Simulation summary

Q: What does PBE+U give for Cu4Co6SO12 (Fmm2)?
A: The highest spin moment of any atom is 2.810 μ_B.

Q: What does GW (G0W0@PBE) give for zinc-blende copper(I) chloride (F-43m)?
A: The calculated electronic band gap is 1.5 eV.
In experiments on it, the band gap is 3.4 eV (4 K).